Task: estimate the DFT (LDA) result for Mg2PdNi (space group P4/mmm) (remark: doubtful).
Answer: Fermi-surface average of v_F 6.587 10⁵ m/s

Q: What does DFT-PBEsol give for RbScO2 (space group P63/mmc)?
A: The mean atomic volume is 14.4 Å^3/atom.
Experiment gives it a volume of 14.63 Å³/atom (diffraction).

Q: What does DFT-PBEsol give for PbO2 (space group I41/amd) (under biaxial strain of +1.5% in the (100) plane)?
A: The lowest optical-branch frequency at the BZ center (negative for an imaginary mode) is 79.37 1/cm.

Q: What does PET-OMAD-S (machine-learned potential) give for Lu2C3N6 (space group C2/m)?
A: The arithmetic mean of the Voigt and Reuss shear moduli is 35.91 GPa, the Young's modulus (Voigt–Reuss–Hill average) is 96.01 GPa, the VRH Poisson's ratio is 0.337, the polycrystalline P-wave velocity is 4.922 km s⁻¹, the transverse sound velocity v_t of the polycrystalline aggregate is 2.441 km s⁻¹ and the Debye temperature (elastic) is 358.5 K.

Task: estimate the DFT-r2SCAN result for GaIn4As3Sb2 (space group R3m).
Answer: mean atomic volume 29.9 Å^3/atom

Task: estimate the HSE03 result for ZrTiNi (space group P4/nmm).
Answer: mean atomic volume 16.4 Å^3/atom

Task: estimate the rev-vdW-DF2 result for In (space group I4/mmm) (under biaxial strain of +3% in the (100) plane) (remark: doubtful).
Answer: strain energy per atom 9.023 meV per atom

Task: estimate the DFT-PBEsol result for Cd2ZnSeTe2 (space group I-4m2).
Answer: harmonic mean of the directional hole effective masses 0.144 m0, arithmetic mean of the Voigt and Reuss shear moduli 17.32 GPa, Young's modulus (Voigt–Reuss–Hill average) 46.32 GPa, C11 75.58 GPa and C12 26.47 GPa

Q: What does DFT-HSE06 give for PtPdNi4 (space group F-43m) (remark: doubtful)?
A: The net spin moment is 0.58 Bohr magnetons per atom.

Task: estimate the non-SCC DFTB (tight binding) result for BN (space group F-43m) ([001] axis strained uniaxially by +2.4%) (remark: without LO-TO splitting).
Answer: highest-frequency Γ mode without LO–TO splitting 849 1/cm
When unstrained BN (zinc blende, F-43m) is measured, the highest zone-centre phonon is 1055 cm⁻¹ (UV Raman).

Q: What does PET-OMAD-S (machine-learned potential) give for HfSnSe (space group P4/nmm)?
A: The C44 is 37.58 GPa, the VRH Poisson's ratio is 0.291, the polycrystalline P-wave velocity is 4.175 km s⁻¹, the transverse sound velocity v_t of the polycrystalline aggregate is 2.265 km s⁻¹ and the Debye temperature (elastic) is 272.4 K.

Q: What does TPSS give for chalcopyrite MgSiN2 (space group I-42d)?
A: The mean atomic volume is 10.7 Å^3/atom.

Task: estimate the DFT-r2SCAN result for MgSb2O6 (space group P-31m).
Answer: lowest optical-branch frequency at the BZ center (negative for an imaginary mode) 122.7 1/cm

Task: estimate the SG4 result for Hf3NbC2N2 (space group P-6m2).
Answer: average DOS within approximately ±0.2 eV of the Fermi level 0.231 states/eV per atom

Q: What does DD-r²SCANH give for MgB2SeS3 (space group Cm) (under biaxial strain of +1.5% in the (100) plane)?
A: The computed VBM–CBM gap is 3.36 eV.

Task: estimate the DFT-PBEsol result for InAl2AsBi2 (space group P3m1).
Answer: lowest optical-branch frequency at the BZ center (negative for an imaginary mode) 23.58 1/cm